Calculated properties

crystal & symmetry & case & functional & remark & result & experiment \\
\hline
ordered Ga₀.₂₅Al₀.₇₅As₀.₇₅Sb₀.₂₅ & Pmm2, orthorhombic & - & PET-MAD-S 1.6 (machine-learned potential) & - & formation energy -0.46 eV/atom & - \\
Mg₂BeZn₃Te₆ & P3m1, trigonal & - & LDA & - & calculated band gap 1.30 eV & - \\
FrGaO₂ & I4̄2d, tetragonal & - & PET-MAD-S 1.6+D3(BJ) (machine-learned potential) & - & volume 18.6 Å³/atom & - \\
Mg₂Cd₄Se₅Te & P3m1, trigonal & - & PET-OMat-S (machine-learned potential) & without LO-TO splitting & highest zone-center phonon 281 cm-1 & - \\
Ga2AlNP2 & Imm2 & - & LDA & - & hole mass (harmonic mean over directions) 0.222 m_e & - \\
Rb₂AuCuSe₂ & C2/m, monoclinic & +2% uniaxial strain along [001], other dimensions held & PBEsol & without LO-TO splitting & highest zone-center phonon 313 cm-1 & - \\
PtNO2F6 & Cmmm & at 4.5 GPa & rVV10 & - & density of states within about 0.2 eV of the Fermi level 0.627 states/eV per atom; spin polarisation near the Fermi level -70.83 %; largest spin moment on one atom 0.393 μB & - \\
barium zinc oxide & P3₁21, trigonal & -3% uniaxial strain along [1-100], other dimensions held & PET-MAD-S 1.6 (machine-learned potential) & - & energy relative to the unstrained cell 6.648 meV/atom; uniaxial stress, positive in tension -4.330 GPa & - \\
Ba3SrTaNbO9 & P3m1 & - & r2SCAN+D3(BJ)-ATM & - & electron effective mass 0.91 m_e & - \\
TaCo2P2 & P-3m1 & - & HSE06 & - & lowest optical phonon at the zone centre (negative if imaginary) 157.2 cm⁻¹ & - \\
ordered MgS₀.₅Te₀.₅ & P3m1, trigonal & +2.25% biaxial strain in the (0001) plane & r2SCAN & without LO-TO splitting & highest zone-center phonon 344 cm-1 & - \\
RbSbO₂ & C2/c, monoclinic & - & TPSS & - & calculated smallest direct gap 2.435 eV & - \\
ZrGeO4 & I-4m2 & - & r2SCAN & - & volume 12.4 Å³/atom & ZrGeO4 (I41/a): volume 10.41 Å³/atom (diffraction) \\
Sr₂RhZn & R3m, rhombohedral & - & HSE06 & - & volume 33.0 Å³/atom & - \\
ordered MgSn₀.₅Si₀.₅N₂ & I4̄2m, tetragonal & at 10 GPa & r2SCAN-L & - & calculated band gap 1.90 eV & - \\
nickel monosilicide & Pmmn, orthorhombic & - & PET-OMat-S (machine-learned potential) & - & lowest optical phonon at the zone centre (negative if imaginary) 184.6 cm⁻¹ & - \\
WTe2 & R3m & - & vdW-DF-cx & - & volume 25.5 Å³/atom & - \\
BaLaTeS & C2/m & - & r2SCAN & - & mean distance from Te to its 6 nearest neighbours 3.302 Å; mean distance from S to its 6 nearest neighbours 3.147 Å & - \\
ordered Mg₀.₇₅Zn₀.₂₅O & P4/nmm, tetragonal & - & PBEsol & - & volume 9.4 Å³/atom & - \\
Cu2SiO3 & Cmc21 & -0.8% biaxial strain in the (100) plane & rVV10 & - & energy relative to the unstrained cell 0.920 meV/atom; mean in-plane stress, positive in tension -1.159 GPa & - \\
HfTiBS & P6₃mc, hexagonal & - & HSE06 & - & lowest optical phonon at the zone centre (negative if imaginary) 86.95 cm⁻¹ & - \\
1T-titanium(IV) telluride & - & +1.5% uniaxial strain along [1-100] & r2SCAN & - & calculated band gap 0.00 eV & unstrained TiTe2 (P-3m1): band gap 0 eV (metallic, no gap) \\
SrAs₂Se₄ & P1, triclinic & - & PET-OMAD-S (machine-learned potential) & - & shear modulus (Hill average) 8.09 GPa; Young's modulus (Hill average) 21.53 GPa; highest zone-centre vibration of the computed cell 267.9 cm⁻¹; Poisson's ratio (Hill average) 0.330; longitudinal speed of sound in a polycrystal 2.612 km/s; transverse speed of sound in a polycrystal 1.316 km/s & - \\
BeCuF4 & P21/c & - & WC & - & magnetic moment 0.17 μB/atom & - \\